Within LDA, TiTe (No. 109) is found to have a calculated electronic band gap of 0.00 eV.
Measurements on ZrIrSb (F-43m) find an optical gap of 1.9 eV (diffuse reflectance). half-Heusler ZrIrSb was studied in LDA, where its calculated electronic band gap equals 1.41 eV.
Within DD-r2SCANH, GaAl5PAs5 (P3m1) (-2.4% biaxial strain in the (0001) plane) is found to have a calculated electronic band gap of 2.11 eV.
Ti3Pd3GeSi2 (No. 189) was studied in HSE06, where its calculated electronic band gap equals 0.00 eV.